Simulation summary

| compound | space group | method | volume [Å³/atom] | experimental value |
|---|---|---|---|---|
| Cs2MnAuAs | P4/nmm | r2SCAN+rVV10 | 37.2 | - |
| K2CdGe2F12 | P-4 | r²SCAN | 15.6 | - |
| AlAsO₄ | I4̄, tetragonal | HSE06 | 16.8 | AlAsO4 (P3121): volume 13.61 Å³/atom (173 K, diffraction) |
| SmAsO₄ | I4₁/a, tetragonal | r²SCAN | 12.3 | - |
| ZnBr2O4 | I-42d | r²SCAN | 17.0 | - |
| Cr₃GeC | Cmcm, orthorhombic | PBEsol | 10.9 | - |
| NaI | P6₃/mmc, hexagonal | r2SCAN+rVV10 | 32.8 | NaI (Fm-3m): volume 33.90 Å³/atom (diffraction) |
| RhHf | Pm3̄m, cubic | r²SCAN | 17.2 | volume 16.80 Å³/atom (diffraction) |